DFT results

At the DFT (PBE) level, Sr<sub>2</sub>TiSnO<sub>6</sub> [Pmm2, #25] shows a formation energy of -2.64 eV/atom.

According to DFT (r2SCAN), In2GaP3 [Cm] (Cm order) has an electron effective mass of 0.11 m_e.

At the DFT (PBEsol) level, GeSi<sub>2</sub>N<sub>4</sub> [Pm, #6] (-1.5% uniaxial strain along [010]) (remark: doubtful) shows an energy relative to the unstrained cell of 3.651 meV/atom.

According to DFT (PBE), V<sub>3</sub>C<sub>2</sub>F [P-4m2, #115] (+1.2% biaxial strain in the (001) plane) has a lattice constant a of 2.811 Å, a lattice constant c of 8.012 Å, a density of 5.138 g/cm³, a mean distance to the nearest neighbour of 2.111 Å, a shortest distance from V to its first shell of neighbours of 2.057 Å and a longest distance from V to its first shell of neighbours of 2.226 Å.

According to DFT (PBE), TiP-type ZrAs [P63/mmc] (started as P63/mmc) has a volume of 20.6 Å³/atom. In the lab, it shows a volume of 20.16 Å³/atom (diffraction).

According to AM05, 33R-SiC has an electron effective mass of 0.48 m_e. Measurements on SiC (phase not stated) find an electron mass of 0.6 m_e (mean value).

At the DFT (PBEsol) level, Cd<sub>2</sub>SSe [C2/m, #12] (remark: doubtful) shows a density of states within about 0.2 eV of the Fermi level of 0.074 states/eV per atom.

At the DFT (PBEsol) level, Au<sub>3</sub>Ag<sub>3</sub>In<sub>2</sub> [P-6m2, #187] shows a formation energy of -0.13 eV/atom.

According to DFT (PBE), CsCl-type RhMg [Pm-3m] has a formation energy of -0.45 eV/atom.

At the DFT (r2SCAN) level, MnPtPdNi [Pmmm] shows a magnetic moment of 1.31 μB/atom.

At the MACE-MPA-0 (machine-learned potential) level, Fe<sub>2</sub>Pt<sub>3</sub>Ni<sub>3</sub> [P4mm, #99] (-1.5% biaxial strain in the (001) plane) shows a volume of 13.1 Å³/atom.

According to DFT (PBE), AlNbCSi [R3m, #160] (on the lattice of VNbCSi) has a density of states within about 0.2 eV of the Fermi level of 0.291 states/eV per atom and a mean Fermi velocity of 5.836 10⁵ m/s.

According to DFT (PBE), AlP [R-3m, #166] has a shear modulus (Hill average) of 43.45 GPa, a Young's modulus (Hill average) of 109.0 GPa, an elastic constant C11 of 136.9 GPa, an elastic constant C12 of 44.23 GPa and an elastic constant C13 of 33.09 GPa.

At the PBE+U level, Ba<sub>2</sub>MnV<sub>2</sub>O<sub>9</sub> [P2<sub>1</sub>, #4] shows a formation energy of -2.68 eV/atom.

At the DFT (r2SCAN) level, GaSb [P6<sub>3</sub>/mmc, #194] shows a density of states within about 0.2 eV of the Fermi level of 0.544 states/eV per atom and a mean Fermi velocity of 9.945 10⁵ m/s.

At the PET-MAD-S 1.6 (machine-learned potential) level, ZrTiSi<sub>4</sub> [C2/m, #12] (+1.6% biaxial strain in the (100) plane, other dimensions held) shows an energy relative to the unstrained cell of 7.978 meV/atom and a mean in-plane stress, positive in tension of 4.938 GPa.

According to optB88-vdW, Mn<sub>3</sub>SnO [P-4m2, #115] has a volume of 14.5 Å³/atom.

According to DFT (PBE), hexagonal Co<sub>3</sub>N has a magnetic moment of 0.73 μB/atom.

According to DFT (r2SCAN), rock-salt InSb [Fm-3m, #225] (+0.5% biaxial strain in the (001) plane) has a density of 6.910 g/cm³, a mean distance to the nearest neighbour of 3.038 Å, a shortest distance from In to its first shell of neighbours of 3.038 Å, a longest distance from In to its first shell of neighbours of 3.059 Å and a strain normal to the (001) plane of -0.205 %. When unstrained InSb (F-43m) is measured, the density is 5.775 g/cm³ (298 K).

According to DFT (PBEsol), Hg2Zn5S6Te [R3m] (+2% biaxial strain in the (0001) plane, other dimensions held) has a mean distance to the nearest neighbour of 2.402 Å, a shortest distance from Zn to its first shell of neighbours of 2.308 Å and a longest distance from Zn to its first shell of neighbours of 2.648 Å.

At the r2SCAN+D4 level, L12-ordered Au<sub>3</sub>Cu shows a mean Fermi velocity of 8.925 10⁵ m/s.

According to MACE-MPA-0 (machine-learned potential), VGa<sub>2</sub> [P6<sub>2</sub>22, #180] has a bulk modulus of 123 GPa.

According to DFT (PBEsol), ZrNiSn [F-43m, #216] (on the lattice of ZrPtSn) has a bulk modulus of 71 GPa.

At the MS2 level, Ge<sub>2</sub>Ga<sub>2</sub>S<sub>5</sub> [P-3m1, #164] shows a density of states within about 0.2 eV of the Fermi level of 0.079 states/eV per atom.

According to DFT (PBEsol), Sc<sub>3</sub>GaN<sub>4</sub> [R-3m, #166] (-1.2% biaxial strain in the (0001) plane) has an energy relative to the unstrained cell of 5.171 meV/atom and a mean in-plane stress, positive in tension of -6.303 GPa.

According to DFT (r2SCAN), CsGaF<sub>4</sub> [I-4m2, #119] has an elastic constant C13 of 13.80 GPa, an elastic constant C33 of 25.33 GPa, an elastic constant C44 of 10.91 GPa, a Poisson's ratio (Hill average) of 0.301, a longitudinal speed of sound in a polycrystal of 2.784 km/s and a transverse speed of sound in a polycrystal of 1.484 km/s.

According to r2SCAN+rVV10, Rb<sub>2</sub>NiTe<sub>2</sub> [Immm, #71] (-1% uniaxial strain along [010]) has a volume of 32.9 Å³/atom.

At the DFT (PBEsol) level, Cr<sub>4</sub>C<sub>3</sub>N [Pm-3m, #221] (remark: not the ground state) shows a density of states within about 0.2 eV of the Fermi level of 0.900 states/eV per atom, a spin polarisation near the Fermi level of 42.03 %, a shear modulus (Hill average) of 137.8 GPa, a Young's modulus (Hill average) of 356.2 GPa, an elastic constant C11 of 599.2 GPa and an elastic constant C12 of 130.0 GPa.

At the rev-vdW-DF2 level, SnReS<sub>4</sub> [P3m1, #156] shows a density of 5.835 g/cm³, a mean distance to the nearest neighbour of 2.491 Å, a lattice constant a of 3.526 Å, a lattice constant c of 11.45 Å and a mean distance from the Re site to its 6 nearest neighbours of 2.432 Å.

According to HSE06@PBE, a 2D sheet of WPCl (remark: doubtful: the step to a band edge, which was taken from another method's bands, may not hold here) has a calculated band gap of 1.60 eV.

At the DFT (PBE) level, a 2D sheet of GeBi<sub>2</sub>Te<sub>4</sub> (+1% biaxial strain in its plane) (remark: doubtful) shows an ionization potential of 4.68 eV.

At the PET-OMat-S (machine-learned potential) level, Sn<sub>5</sub>SSe<sub>4</sub> [R-3m, #166] shows an elastic constant C44 of 39.27 GPa.